Simulation summary

| Formula | Symmetry | System | Method | Remark | Calculated smallest direct gap [eV] | experiment |
|---|---|---|---|---|---|---|
| monoclinic ordered Ge0.5Si2.5N4 | Pm | biaxial ε∥ = -1.2%, (010) plane | HSE06@PBE | - | 5.706 | - |
| tetragonal HfMgO3 | P4mm | at the lattice parameters of MgTiO3 | GW (G₀W₀@PBEsol) | - | 3.904 | - |
| trigonal CdMgO3Zn | P3m1 | - | DFT-HSE06 | - | 1.242 | - |
| elpasolite-type AgCs2F6In | - | -1.5% axial strain in the [001] direction | HSE06@PBE | - | 3.977 | - |
| Mg2Zn2S3Se | P3m1 | - | PBEsol0 | - | 3.599 | - |
| tetragonal KLaO6Sn2 | P4/mmm | shear strain of +6.75% between the [110] and [001] directions | HSE06@PBE | - | 3.674 | - |
| GeSi2O6 | C222 | - | DFT-PBE | - | 4.662 | - |
| h-BN | P63/mmc | +1.6% uniaxial strain along [1-100] | PBE0 | - | 5.528 | BN (hexagonal layered, P63/mmc): smallest direct gap = 6.36 eV (film, 300 K, photocurrent excitation spectroscopy) |
| HfSnS2Se2 | - | sheet, +1% uniaxial strain in its plane, at right angles to a shortest lattice vector | DFT-r2SCAN | doubtful: the gap is so narrow that the bands may be crossed or inverted | 0.797 | - |
| trigonal ordered Ga0.5Al0.5N | P3m1 | (0001) in-plane biaxial strain of +2%, no out-of-plane cell relaxation | HSE06@PBE | - | 3.814 | - |
| rutile GeO2 | - | under 10 GPa | GW (G₀W₀@PBE) | - | 3.926 | GeO2 (rutile, P42/mnm) at ambient pressure: band gap = 4.68 eV (10 K, optical absorption) |
| ScGa3Al2N6 | P3m1 | - | HSE06+D3(BJ)-ATM | - | 3.867 | - |
| cubic Br3CsPb | - | biaxial ε∥ = +0.75%, (001) plane | GW (G₀W₀@PBE) | - | 2.239 | - |
| orthorhombic ordered Sc0.6Ga0.4N | Immm | - | DFT-HSE06 | - | 2.241 | - |
| In2GaAlO6 | R3 | +2% uniaxial strain along [0001], other dimensions held | optB88-vdW | - | 2.151 | - |
| AlF3 | Pm-3m | started as Pm-3m | PW91 | - | 8.294 | AlF3 (R-3c): band gap = 11.0 eV (approximate value) |
| monoclinic AlAs3GaIn | Cm | - | GW (G₀W₀@PBE) | - | 1.303 | - |
| tetragonal ordered In0.5Ga0.25Al0.25N | I-4 | biaxial ε∥ = -1.5%, (001) plane | PBE0@PBE | - | 2.732 | - |
| brookite (O2Ti) | - | -3% axial strain in the [001] direction | DFT-PBE | - | 2.294 | unstrained O2Ti (brookite, Pbca): band gap = 3.1 eV |
| trigonal GaIn2N3 | P3m1 | - | DFT-PBEsol | doubtful: the gap is so narrow that the bands may be crossed or inverted | 0.026 | - |
| orthorhombic Bi2O6PbTi | Pmm2 | - | PBE0 | - | 3.348 | - |
| monoclinic ordered Ga0.75Al0.25As | Pm | biaxial ε∥ = -1%, (001) plane | HSE06@PBE | - | 1.492 | Ga0.75Al0.25As (alloy, F-43m): band gap = 1.81 eV (film, 300 K, direct, reflectivity) |
| LaLuAl2O6 | I-42m | +2% biaxial strain in the (001) plane | HSE06@PBE | - | 5.829 | - |
| trigonal ordered Ge0.2Si0.8C | P3m1 | - | RPBE | - | 2.772 | - |